Calculated properties

At the r2SCAN+rVV10 level, inverse Heusler CoFe$_2$Si(110) (7.8 Å film) shows a maximum atom-resolved spin moment of 2.986 μB.
According to r2SCAN+rVV10, the point defect C$_{\mathrm{N}}$ (next to 1 Zr) in TiZrBa$_2$N$_4$ [P4mm] (1 in 16) has a maximum atom-resolved spin moment of 0.336 μB.
At the DFT-r2SCAN level, the point defect Mo$_{\mathrm{Sc}}$ in Sc$_2$LaO$_4$ [I4$_1$/amd] (1 in 8) (remark: doubtful) shows a maximum atom-resolved spin moment of 1.025 μB.
At the DFT-PBEsol level, RuCs$_2$F$_2$Br$_4$ [I4/mmm] shows a maximum atom-resolved spin moment of 1.509 μB.
At the BEEF-vdW level, scheelite-type VGdO$_4$(001) (5.6 Å film) shows a maximum atom-resolved spin moment of 6.755 μB.
According to DFT-r2SCAN, Ir substituting for Cu in delafossite CuAlO2 [R-3m] (1 in 16) (remark: doubtful) has a maximum atom-resolved spin moment of 0.940 μB.
At the HSE06+D3(BJ) level, VWTa$_2$S$_8$ [Pmm2] shows a maximum atom-resolved spin moment of 1.548 μB.
At the DFT-HSE06 level, WMnGa$_2$O$_8$(010) [Cmmm] (10.0 Å film) shows a maximum atom-resolved spin moment of 2.789 μB.
According to HSE12, Eu$_2$CN$_2$Cl$_2$(010) [C2/m] (10.3 Å film) has a maximum atom-resolved spin moment of 6.872 μB.
According to optB88-vdW+U, FeAsO4 [P-1] has a maximum atom-resolved spin moment of 4.237 μB. Measurements on FeAsO4 (P21/c) find an ordered moment of 4.01 μB (for Fe, 4.2 K, time-of-flight neutron powder diffraction).
According to BEEF-vdW, MoNa$_3$Cl$_6$ [P-31c] has a maximum atom-resolved spin moment of 2.515 μB.
At the DFT-r2SCAN level, RhCa$_2$F$_8$(001) [C2/m] (4.2 Å film) shows a maximum atom-resolved spin moment of 0.632 μB.
According to DFT-HSE06, VCsI$_3$(10-10) [P6$_3$/mmc] (20.7 Å film) (remark: not the ground state) has a maximum atom-resolved spin moment of 2.817 μB.
At the TM level, Na2H4NiSe2O10 [P-1] shows a maximum atom-resolved spin moment of 1.678 μB.
According to HSE12s, NbFePb$_2$O$_6$ [I4/mmm] (remark: not the ground state) has a maximum atom-resolved spin moment of 4.295 μB. Experimentally, PbFe0.5Nb0.5O3 (alloy, rhombohedral perovskite, R3) has an ordered moment of 2.55 μB (polycrystal, for Fe, 4.2 K, neutron diffraction).
According to WC, Cs$_2$P$_2$MnSe$_6$ [P2$_1$/c] has a maximum atom-resolved spin moment of 4.183 μB.
At the DFT-r2SCAN level, P substituting for Se (5-fold site) in CaY2Se4 [P2/m] (1 in 16) (remark: doubtful) shows a maximum atom-resolved spin moment of 0.514 μB.
At the DFT-r2SCAN level, FeCs$_2$F$_6$(11-20) [P-3m1] (12.2 Å film) shows a maximum atom-resolved spin moment of 3.281 μB.
According to r2SCAN+rVV10, double perovskite RuNiLa$_2$O$_6$ has a maximum atom-resolved spin moment of 1.660 μB.
At the vdW-DF2 level, TiClI$_2$ [Cmcm] (remark: doubtful: the moment doesn't fit the electron count, so bands are partly filled on this k-mesh) shows a maximum atom-resolved spin moment of 0.547 μB.
At the DFT-r2SCAN level, the point defect Se$_{\mathrm{Bi}}$[0] in Bi$_2$MnSe$_4$ [I4$_1$/amd] (28-atom cell) shows a maximum atom-resolved spin moment of 4.283 μB.
At the DFT-PBEsol level, a (110) thin film of Al$_2$MnV (about 12 Å thick) shows a maximum atom-resolved spin moment of 1.897 μB.
At the DFT-HSE06 level, double perovskite WCuSr$_2$O$_6$(100) (5.4 Å film) shows a maximum atom-resolved spin moment of 0.673 μB.
According to r2SCAN+D3(BJ)-ATM, a neutral Sb vacancy (next to 3 Al and 1 Ga) in Ga2AlSb3 [P63mc] (36-atom cell) has a maximum atom-resolved spin moment of 0.113 μB.
At the DFT-HSE06 level, a (10-10) thin film of VTl$_2$AgCl$_6$ (about 12 Å thick (on the ordered crystal's own axes)) shows a maximum atom-resolved spin moment of 1.814 μB.
According to DFT-PBEsol, the point defect W$_{\mathrm{In}}$ in thortveitite-type In$_2$Si$_2$O$_7$ (1 in 6) (remark: doubtful: two programs disagree under PBEsol) has a maximum atom-resolved spin moment of 1.434 μB.
According to DFT-PBEsol, Cr$_2$Ti$_2$C$_3$(001) [C2/m] (9.6 Å film) (remark: doubtful) has a maximum atom-resolved spin moment of 1.028 μB.
At the DFT-r2SCAN level, V$_2$Co$_2$O$_7$(010) [C2/m] (12.7 Å film) shows a maximum atom-resolved spin moment of 2.602 μB.
According to DFT-PBEsol, CrSrBaO$_4$(010) [P2$_1$/m] (5.8 Å film) has a maximum atom-resolved spin moment of 1.463 μB.
At the vdW-DF2 level, NiCo$_2$Rb$_2$S$_4$(110) [Fmmm] (7.3 Å film) shows a maximum atom-resolved spin moment of 1.542 μB.
According to HISS, Ag2CrO2 [P-3m1] has a maximum atom-resolved spin moment of 2.591 μB.
According to BEEF-vdW, FeVSb [P6$_3$/mmc] (remark: doubtful) has a maximum atom-resolved spin moment of 0.542 μB.